Calculated properties

CoNiB in Fmmm, No. 69 by SCAN => net spin moment 0.49 μ_B/atom
GaScAl2O6 in R3, No. 146, ε_biax = -2.25% in the (0001) plane by AM05 => me* 0.48 m_0
GaBNP in P-6m2, No. 187 by rVV10 => hole effective mass (harmonic mean over directions) 0.258 m_0
hexagonal GaP by GW (G0W0@LDA) => calculated Eg 2.09 eV [experimental value: GaP (P63mc): band gap = 2.19 eV (nanostructure, film, 10 K, photoluminescence excitation)]
Al2NP in P-3m1 by rev-vdW-DF2 => ΔHf -0.38 eV per atom
Pt2ZnCoO4 in P2/m, No. 10, ε_biax = -1% in the (100) plane by PET-MAD-S 1.6 (machine-learned potential) => strain energy 2.982 meV per atom, average in-plane stress (tensile positive) -4.370 GPa
ordered ReTe1.5S0.5, 2D form by SevenNet-0 (machine-learned potential) (remark: doubtful: it relaxed to a cell whose proportions differ from the given one's by over 8%) => ΔHf -0.18 eV per atom
HfNbN2 in P4/mmm, No. 123 by GGA-PBE (remark: doubtful: it includes the strain energy of another functional's geometry) => ΔHf -1.33 eV per atom